DFT results

Compound & Symmetry & System & Theory & Remark & Computed band gap [eV] & lab value \\
\hline
YInO3 & P63cm & - & hybrid DFT (HSE06) & - & 3.60 & band gap = 3.8 eV (powder, diffuse reflectance edge) \\
cubic perovskite KMnF3 & Pm-3m & - & HSEsol & - & 4.93 & - \\
β-UO3 & - & - & HSE06+D3 & it relaxed far from the starting structure & 3.31 & band gap = 2.17 eV (experimental value quoted from Idriss) \\
CsCdAuS2 & Cmme & on the r2SCAN+rVV10 structure & DD-RSH-CAM with spin-orbit coupling & - & 3.71 & CsCdAuS2 (orthorhombic): band gap = 3.06 eV \\
CsMnBr3 & P63/mmc & - & DFT (PBE) & - & 2.22 & - \\
RuO2 & Pa-3 & - & PBE+D3 & - & 0.00 & RuO2 (rutile, P42/mnm): band gap = 0 eV (metallic, no gap) \\
Ba3NiSb2O9 & P63mc & - & B3LYP & - & 2.47 & - \\
RbCuZrS3 & Cmcm & at the r²SCAN equilibrium geometry & GLLB-SC & - & 1.76 & band gap = 1.44 eV (diffuse reflectance) \\
GdN & Fm-3m & - & r²SCAN0 & - & 0.79 & GdN (Fm-3m): band gap = 0.95 eV (film, 95 nm, optical absorption) \\
beta-GaN & - & - & r²SCAN0 & - & 4.12 & band gap = 3.28 eV (zincblende, 0 K) \\
SrHfO3 & Pnma & at the r²SCAN equilibrium geometry & PBEsol-1/2 & - & 6.46 & SrHfO3 (Pnma): band gap = 6.1 eV (film, spectroscopic ellipsometry) \\
orpiment (As2S3) & - & - & DFT (PBE) & it relaxed far from the starting structure & 2.06 & band gap = 2.5 eV (monoclinic) \\